{"formula": "ZrGeO4", "sg": "I41/amd", "expt.": "a = 6.694, c = 6.265 Å (powder, X-ray diffraction)", "xc": "r²SCAN", "density [g/cm³]": 5.339, "mean distance to the nearest neighbour [Å]": 1.810, "lattice constant a [Å]": 6.716, "lattice constant c [Å]": 6.286, "mean distance from Ge to its 4 nearest neighbours [Å]": 1.747}
{"formula": "BaCaBeN₂", "sg": "Cmcm", "xc": "HSE06", "density [g/cm³]": 4.059, "mean distance to the nearest neighbour [Å]": 1.924, "lattice constant a [Å]": 5.554, "lattice constant b [Å]": 11.91, "lattice constant c [Å]": 5.303, "mean distance from Ba to its 5 nearest neighbours [Å]": 2.761}
{"formula": "HgSbS₃", "sg": "Cmc2₁", "xc": "rVV10", "density [g/cm³]": 5.672, "mean distance to the nearest neighbour [Å]": 2.549, "lattice constant a [Å]": 3.892, "lattice constant b [Å]": 18.21, "lattice constant c [Å]": 6.914, "mean distance from the Hg site to its 5 nearest neighbours [Å]": 2.898}
{"formula": "ZnGa₂SnAs₄", "sg": "I4̄2m", "xc": "r²SCAN", "density [g/cm³]": 5.391, "mean distance to the nearest neighbour [Å]": 2.474, "lattice constant a [Å]": 5.761, "lattice constant c [Å]": 11.57, "mean distance from the Ga site to its 4 nearest neighbours [Å]": 2.470}
{"formula": "ZrZnAg", "sg": "P4/nmm", "xc": "r²SCAN", "density [g/cm³]": 8.069, "mean distance to the nearest neighbour [Å]": 2.773, "lattice constant a [Å]": 3.135, "lattice constant c [Å]": 11.07, "mean distance from the Zn site to its 14 nearest neighbours [Å]": 3.049}
{"formula": "Pt", "sg": "R-3m", "expt.": "Pt (Fm-3m): density = 21.44 g/cm³ (293 K, X-ray)", "xc": "r²SCAN", "density [g/cm³]": 21.09, "mean distance to the nearest neighbour [Å]": 2.754, "lattice constant a [Å]": 2.754, "lattice constant c [Å]": 21.05, "shortest distance from Pt to another atom [Å]": 2.754}
{"formula": "MgSn₂HgS₄", "sg": "P2/m", "xc": "PBEsol", "density [g/cm³]": 5.733, "mean distance to the nearest neighbour [Å]": 2.716, "lattice constant a [Å]": 6.721, "lattice constant b [Å]": 3.917, "lattice constant c [Å]": 6.929, "β of the conventional cell [°]": 110.3}
{"formula": "Cs2BaPtO4", "sg": "I-4m2", "xc": "r²SCAN", "density [g/cm³]": 6.740, "mean distance to the nearest neighbour [Å]": 2.307, "lattice constant a [Å]": 6.669, "lattice constant c [Å]": 7.337, "mean distance from the Cs site to its first shell of neighbours [Å]": 2.942}
{"formula": "Ga₂Al₃P₂Bi₃", "sg": "R3m", "xc": "r²SCAN", "density [g/cm³]": 5.597, "mean distance to the nearest neighbour [Å]": 2.518, "lattice constant a [Å]": 4.227, "lattice constant c [Å]": 52.30, "mean distance from the Bi site to its 4 nearest neighbours [Å]": 2.681}
{"formula": "TiV₂Ru", "sg": "F4̄3m", "xc": "r²SCAN", "density [g/cm³]": 7.539, "mean distance to the nearest neighbour [Å]": 2.618, "lattice constant a [Å]": 6.046, "mean distance from the Ru site to its 8 nearest neighbours [Å]": 2.618}
{"formula": "Au₂Sb", "sg": "Fm3̄m", "xc": "r²SCAN", "density [g/cm³]": 12.39, "mean distance to the nearest neighbour [Å]": 2.821, "lattice constant a [Å]": 6.515, "mean distance from the Au site to its 4 nearest neighbours [Å]": 2.821}
{"formula": "LaYTa₂O₈", "sg": "C2", "xc": "HSE06", "density [g/cm³]": 7.649, "mean distance to the nearest neighbour [Å]": 1.969, "lattice constant a [Å]": 7.092, "lattice constant b [Å]": 11.21, "lattice constant c [Å]": 5.098, "β of the conventional cell [°]": 129.7}